PW91 predicts that matlockite-type SrFCl in P4/nmm, no. 129 has a hole eff. mass (directional harmonic avg.) of 1.562 m₀.
SevenNet-0 (machine-learned potential) gives monoclinic SnPb3CGe3 in Cm, no. 8 a formation energy per atom of 0.56 eV atom⁻¹.
PET-OMAD-S (machine-learned potential) gives MgCu2S2Se in P3m1 a C11 of 95.11 GPa, a C12 of 65.24 GPa, a C13 of 53.19 GPa, a C33 of 107.3 GPa and a C44 of -1.94 GPa.
PBEsol predicts that trigonal CaMg2Sb2 in P-3m1, no. 164 (on the lattice of CaMg2Bi2) has a m_e* of 0.29 m₀.
PBE predicts that orthorhombic Al4As3Sb in Pmm2, no. 25 (on the lattice of Ga4As3Sb) has a calculated band gap of 0.86 eV.
PBE gives tetragonal Ag2InVO5 in P4mm, no. 99 (remark: doubtful) a DOS within ~0.2 eV of E_F of 0.201 states/eV per atom.
In experiments on HfN (Fm-3m), the formation enthalpy is -369.4 kJ/mol (NaCl type). MS2 predicts that rock-salt HfN (remark: doubtful: it includes the strain energy of another functional's geometry) has a formation energy per atom of -1.77 eV atom⁻¹.
PBE+U gives Lu2NiVO6 in P21/c a net magnetic moment μ of 0.30 μ_B/atom.
PBE+U predicts that monoclinic Na2Li3NiF8 in C2/m, no. 12 has a cell volume per atom of 12.2 Å³/atom.
PET-MAD-S 1.6 (machine-learned potential) gives monoclinic Pt4SiGe3 in Pm, no. 6 a formation energy per atom of -0.52 eV atom⁻¹.
mBJ predicts that monoclinic MgV2O6 in C2/m, no. 12 (at 2 GPa) has a hole eff. mass (directional harmonic avg.) of 2.286 m₀.
r2SCAN predicts that A-La2O3 (-1.6% biaxial strain in the (0001) plane) (remark: doubtful) has a hole eff. mass (directional harmonic avg.) of 1.383 m₀.
PBEsol predicts that tetragonal YbTiWO6 in P4mm, no. 99 (remark: doubtful) has a mean nearest-neighbour (NN) spacing of 1.941 Å.
PBEsol gives a sheet of NbWS4 (+2% biaxial strain in its plane) a DOS within ~0.2 eV of E_F of 0.415 states/eV per atom, a ΔE vs. the undeformed cell of 11.44 meV/atom and a mean in-plane stress (σ_xx + σ_yy)/2 (negative in compression) of 3.035 N/m.
In the lab, ZnGeN2 (Pna21) shows a highest zone-centre phonon of 785.9 cm⁻¹ (single crystal, polarized micro-Raman). PET-OMAD-S+D3(BJ) (machine-learned potential) predicts that ZnGeN2 in R3m (remark: without LO-TO splitting) has a highest optical phonon frequency at Γ of 781 1/cm.
HSE06@PBE gives hexagonal Ge2Bi2Te5 in P-3m1 a calculated E_g (direct) of 1.024 eV.